| formula | space group | system | experimental value | theory | remark | result |
|---|---|---|---|---|---|---|
| TiZr4HfN6 | Cm | -1.2% biaxial strain in the (100) plane | - | MACE-MPA-0 (machine-learned potential) | - | average volume per atom 11.5 A^3/atom |
| zinc blende beryllium oxide | - | +1.6% biaxial strain in the (111) plane | unstrained BeO (P63mc): volume = 6.90 Å³/atom (diffraction) | WC | - | average volume per atom 7.1 A^3/atom |
| tetragonal strontium tungstate | - | -1.5% biaxial strain in the (001) plane | - | PBEsol | - | harmonic mean of the directional hole effective masses 2.291 m0; E_strained − E_unstrained 3.470 meV per atom; direction-averaged in-plane stress σip (positive for tension) -2.385 GPa |
| GaYN2 | P4/mmm | - | - | PET-OMat-S (machine-learned potential) | - | bulk modulus B0 146 GPa |
| B1 cadmium sulfide | - | - | - | PBEsol+D3(BJ) | doubtful: it includes the strain energy of another functional's geometry | energy difference ΔE with respect to the wurtzite phase 2.14 meV per atom |
| CuZn2 | Fd-3m | - | - | optB88-vdW | - | average DOS within approximately ±0.2 eV of the Fermi level 0.220 states/eV per atom |
| Mo2W3 | Fmmm | -2% biaxial strain in the (001) plane | - | PBEsol | - | average DOS within approximately ±0.2 eV of the Fermi level 0.512 states/eV per atom; E_strained − E_unstrained 22.58 meV per atom; direction-averaged in-plane stress σip (positive for tension) -11.83 GPa |
| tetragonal lead titanate | - | +0.75% biaxial strain in the (100) plane | - | PBE0 | - | calculated minimum direct band gap 4.349 eV |
| TaMo3S4Se4 | P3m1 | - | - | rev-vdW-DF2 | - | lattice parameter along the a axis 3.270 angstrom; unit cell dimension c 25.26 angstrom; density ρ 6.480 g/cm3; mean nearest-neighbour (NN) spacing 2.493 angstrom; shortest bond length from Ta to its first coordination sphere 2.571 angstrom; maximum first-shell bond length around tantalum 2.573 angstrom |
| WSeTe | - | sheet | - | PBEsol | doubtful | ionization potential (IP) 5.34 eV |
| Zr2LaNaO6 | I-42m | - | - | PBEsol | doubtful | me* 1.37 m0 |
| PtSSe | P3m1 | P3m1 order with 60% unlike pairs | - | LDA | - | average DOS within approximately ±0.4 eV of the Fermi level 0.213 states/eV per atom |
| NbWMo2Ge8 | Pmmm | +2% uniaxial strain along [100] | - | r²SCAN | - | average DOS within approximately ±0.4 eV of the Fermi level 0.258 states/eV per atom |
| alpha-cristobalite aluminum phosphate | - | - | AlPO4 (P3121): volume = 12.89 Å³/atom (diffraction) | PBEsol | - | average volume per atom 15.3 A^3/atom |
| NbHfO4 | R-3m | +1.2% uniaxial strain along [0001] | - | r²SCAN | - | average DOS within approximately ±0.2 eV of the Fermi level 0.938 states/eV per atom; E_strained − E_unstrained 0.402 meV per atom; uniaxial stress (tension positive) 2.024 GPa |
| KBr | Pm-3m | - | KBr (phase not stated): electron mass = 0.7 m_e (polaron mass, at 5 K or lower, cyclotron resonance) | optB86b-vdW | - | me* 0.33 m0 |